Ni2In-type dicobalt germanide by PBE → lattice constant a 4.000 Å, lattice constant c 5.006 Å, density 9.121 g/cm³, mean distance to the nearest neighbour 2.374 Å [lab value: a = 3.92, c = 5 Å (NiAs type), density = 8.91 g/cm³ (hexagonal)]
cubic RhZr [Pm-3m] by PBE → lattice constant a 3.295 Å, density 9.009 g/cm³, mean distance to the nearest neighbour 2.854 Å [lab value: a = 3.255 Å (CsCl-type, high-temperature form)]
LiGaSSe [P3m1], -1% biaxial strain in the (0001) plane by PBE+D3(BJ) → lattice constant a 3.823 Å, lattice constant c 13.00 Å, density 3.788 g/cm³, mean distance to the nearest neighbour 2.401 Å, shortest distance from Ga to its first shell of neighbours 2.432 Å, longest distance from Ga to its first shell of neighbours 2.492 Å
cubic Co2CaO4 [Fd-3m] by r2SCAN → lattice constant a 8.434 Å, density 4.914 g/cm³, mean distance to the nearest neighbour 1.971 Å
trigonal Ag3Li3PAs [P3m1], pressurized to 10 GPa by PBEsol → lattice constant a 4.214 Å, lattice constant c 7.448 Å, density 6.527 g/cm³, mean distance to the nearest neighbour 2.422 Å, shortest distance from Li to its first shell of neighbours 2.365 Å, longest distance from Li to its first shell of neighbours 2.804 Å
rhombohedral Li2Na3F5 [R-3m], uniaxial [0001] strain of +1.5% by PBEsol → lattice constant a 3.083 Å, lattice constant c 38.94 Å, density 2.764 g/cm³, mean distance to the nearest neighbour 2.173 Å, shortest distance from Li to its first shell of neighbours 2.109 Å, longest distance from Li to its first shell of neighbours 2.109 Å
BaSrGa8 [C2/m], -2% uniaxial strain along [100] by PBE → lattice constant a 11.51 Å, lattice constant b 4.668 Å, lattice constant c 9.057 Å, density 5.767 g/cm³, mean distance to the nearest neighbour 2.774 Å, shortest distance from Ba to its first shell of neighbours 3.471 Å
PtBiTe [P213] by PBE → lattice constant a 6.768 Å, density 11.39 g/cm³, mean distance to the nearest neighbour 2.789 Å, shortest distance from Bi to its first shell of neighbours 2.828 Å, longest distance from Bi to its first shell of neighbours 3.020 Å [lab value: PtBiTe (maslovite, Pa-3): density = 11.81 g/cm³]
MgLa2TiO6 [P21/c] by PBE → lattice constant a 5.586 Å, lattice constant b 5.659 Å, lattice constant c 9.688 Å, density 5.913 g/cm³, mean distance to the nearest neighbour 2.077 Å, β of the conventional cell 125.1 ° [lab value: a = 5.564 Å (powder XRD, on the paper's own axes)]
rhombohedral Ti5CN4 [R-3m], (11-20)-plane biaxial strain: -3% by PBEsol → lattice constant a 2.934 Å, lattice constant c 35.52 Å, density 5.644 g/cm³, mean distance to the nearest neighbour 2.045 Å, shortest distance from C to its first shell of neighbours 2.057 Å, longest distance from C to its first shell of neighbours 2.102 Å
orthorhombic NiCo2RuSi8 [Cmmm], (001)-plane biaxial strain: +2% by PBEsol → lattice constant a 7.764 Å, lattice constant b 11.22 Å, lattice constant c 3.708 Å, density 5.164 g/cm³, mean distance to the nearest neighbour 2.331 Å, shortest distance from Co to its first shell of neighbours 2.309 Å
Fe2As3O10 [P21/m] by PBE+U → lattice constant a 4.978 Å, lattice constant b 8.808 Å, lattice constant c 9.456 Å, β of the conventional cell 98.50 °
tetragonal SnSiGe2 [P-4m2] by PBE → lattice constant a 4.162 Å, lattice constant c 5.935 Å, density 4.718 g/cm³, mean distance to the nearest neighbour 2.517 Å
tetragonal W7Na [P-4m2], (110)-plane biaxial strain: -3% by PBE → lattice constant a 5.093 Å, lattice constant c 4.987 Å, density 16.85 g/cm³, mean distance to the nearest neighbour 2.583 Å, shortest distance from Na to its first shell of neighbours 2.493 Å, longest distance from Na to its first shell of neighbours 3.173 Å
rhombohedral BiCuTe2 [R-3m], pressurized to 1.5 GPa by r2SCAN → lattice constant a 4.204 Å, lattice constant c 20.58 Å, density 8.346 g/cm³, mean distance to the nearest neighbour 2.902 Å, shortest distance from Bi to its first shell of neighbours 3.136 Å, longest distance from Bi to its first shell of neighbours 3.136 Å
NiAs-type niobium monosulfide [P63/mmc] by r2SCAN → lattice constant a 3.295 Å, lattice constant c 6.626 Å, density 6.663 g/cm³, mean distance to the nearest neighbour 2.522 Å, shortest distance from Nb to its first shell of neighbours 2.522 Å, longest distance from Nb to its first shell of neighbours 2.522 Å [lab value: a = 3.32, c = 6.46 Å (NiAs type)]